Computed values

compound, space group, system, experiment, theory, remark, result
BaSiTe₃, "P1̄, no. 2", -, -, r2SCANh, -, volume 37 Å³ per atom
ZrAuCu, "I4mm, no. 107", -, -, LDA, -, formation energy -0.4 eV per atom
Ba₂CaO₃, "C2/c, no. 15", -, -, r2SCAN, -, mean distance from the Ca site to its 4 nearest neighbours 2.217 Å
LaThN₂I, "P2₁/m, no. 11", at 2 GPa, -, PBEsol, -, volume 24 Å³ per atom
Zn₂La₂CuAgP₄, "Cm, no. 8", -, -, HSE06, -, theoretical smallest direct gap 0.673 eV
V₆WPt, "I4/mmm, no. 139", -, -, PBEsol, -, bulk modulus 236 GPa
BaPdBi₂, "Cmcm, no. 63", -, -, HSE06, -, density of states within about 0.2 eV of the Fermi level 0.304 states/eV per atom; shear modulus (Hill average) 18.57 GPa; Young's modulus (Hill average) 49.76 GPa; Poisson's ratio (Hill average) 0.340; longitudinal speed of sound in a polycrystal 2.930 km/s; transverse speed of sound in a polycrystal 1.443 km/s
LiSeO₃F, "C2/m, no. 12", -, -, HSE06+D3(BJ), -, volume 14 Å³ per atom
VS, "Pnma, no. 62", -, volume 14.11 Å³/atom (diffraction), LDA, -, volume 13 Å³ per atom
LaLuS3, Pnma, -, -, r2SCAN, without LO-TO splitting, highest zone-center phonon 350 cm⁻¹
LiYTeSe, R3m, -, -, PBEsol, -, theoretical smallest direct gap 2.052 eV
BaAl₂S₄, "I422, no. 97", -, "BaAl2S4 (cubic, Pa-3): band gap 4.1 eV", evGW@r2SCAN, -, theoretical smallest direct gap 5.796 eV
RhPt, Pm-3m, -, -, SCAN, -, density of states within about 0.2 eV of the Fermi level 1.400 states/eV per atom; mean Fermi velocity 4.067 10⁵ m/s
MgCaS₂, "R3̄m, no. 166", -, -, r2SCAN+SOC, -, formation energy -2.1 eV per atom
Rh₃Mg₂In, "P3̄m1, no. 164", -, -, r2SCAN, -, formation energy -0.6 eV per atom
RuPt₂Al₄, "R3̄m, no. 166", -1% uniaxial strain parallel to [0001], -, HSE06, -, volume 15 Å³ per atom